Computed values

K2NbO6Sb in P4/mmm, at 10 GPa by GGA-PBEsol => lattice constant a 3.920 Å, lattice constant c 7.807 Å, density 5.384 g/cm³, mean distance to the nearest neighbour 2.117 Å
In2O5P in P-1, under biaxial strain of -1% in the (001) plane by GGA-PBEsol => lattice constant a 5.203 Å, lattice constant b 6.310 Å, lattice constant c 6.851 Å, density 5.708 g/cm³, mean distance to the nearest neighbour 1.768 Å, shortest distance from O to its first shell of neighbours 1.533 Å [observed: In2O5P (P-1): a = 5.22, b = 6.322, c = 6.789 Å (crystal structure determination, on the paper's own axes)]
Al2AsCTl in P4mm, under biaxial strain of +1% in the (001) plane by GGA-PBEsol => lattice constant a 3.883 Å, lattice constant c 6.752 Å, density 5.633 g/cm³, mean distance to the nearest neighbour 2.271 Å, shortest distance from As to its first shell of neighbours 2.510 Å, longest distance from As to its first shell of neighbours 2.510 Å
Mo3ReS5Se3 in P3m1, under biaxial strain of -0.8% in the (0001) plane by PBE+D3(BJ) => lattice constant a 3.186 Å, lattice constant c 24.45 Å, density 6.733 g/cm³, mean distance to the nearest neighbour 2.427 Å, shortest distance from S to its first shell of neighbours 2.389 Å, longest distance from S to its first shell of neighbours 2.398 Å